r2SCAN meta-GGA run on face-centered cubic rhodium finished: lattice constant a = 3.805 Å; vs measured: a = 3.79 Å (fcc)
DFT (PBEsol) run on γ-CuTi-type AgTi finished: lattice constant a = 2.875 Å, lattice constant c = 8.029 Å; vs measured: a = 2.903 Å
DFT (PBEsol) run on MgCo2 (P63/mmc), Ni substituting for Co (site 2 of 2), 1 in 24 finished: lattice constant a = 4.745 Å, lattice constant c = 7.759 Å, mean distance from the doped site to its 6 nearest neighbours = 2.408 Å, change in volume per atom = 0.018 %
DFT (PBE) run on ordered NaBr0.75Cl0.25 (Pm-3m, cubic), tellurium incorporated on the bromine sublattice (Te_Br), doped with 8.33% tellurium finished: lattice constant a = 6.012 Å, mean distance from the doped site to its 6 nearest neighbours = 3.125 Å, change in volume per atom = 2.324 %
DFT (PBE) run on NiSb2, (100) film, about 10 Å thick finished: lattice constant a = 3.896 Å, lattice constant b = 6.369 Å, mean distance to the nearest neighbour = 2.502 Å, height between the outermost atoms = 9.972 Å
DFT (PBE) run on Cu2O2Sr (Fddd, orthorhombic), nitrogen incorporated on the oxygen sublattice (N_O), 1 out of 12 finished: lattice constant a = 7.866 Å, lattice constant b = 7.862 Å, lattice constant c = 9.874 Å, mean distance from the doped site to its 2 nearest neighbours = 1.811 Å, change in volume per atom = 0.372 %
DFT (PBE) run on ordered Ge0.625Si0.375 (Cm, monoclinic) finished: lattice constant a = 14.82 Å, lattice constant b = 3.978 Å, lattice constant c = 6.895 Å
DFT (PBEsol) run on SiGe (P-1), B substituting for Si (next to 1 Ge and 3 Si), 1 in 16 finished: lattice constant a = 3.877 Å, lattice constant b = 6.746 Å, lattice constant c = 6.746 Å, mean distance from the doped site to its 4 nearest neighbours = 2.079 Å, change in volume per atom = -2.893 %
DFT (PBE) run on InSbSe3, two-dimensional structure finished: lattice constant a = 4.052 Å, height between the outermost atoms = 6.604 Å
DFT (PBE) run on CuGaO6Ti2 (R3, rhombohedral) finished: lattice constant a = 5.112 Å, lattice constant c = 13.89 Å
DFT (PBEsol) run on ScAlN2 (P3m1), C substituting for N (next to 3 Al and 1 Sc), 1 in 18 finished: lattice constant a = 3.351 Å, lattice constant c = 5.071 Å, mean distance from the doped site to its 4 nearest neighbours = 2.085 Å, change in volume per atom = 0.546 %
DFT (PBEsol) run on rock-salt tin telluride finished: lattice constant a = 6.278 Å; vs measured: a = 6.33 Å (rock-salt, 300 K)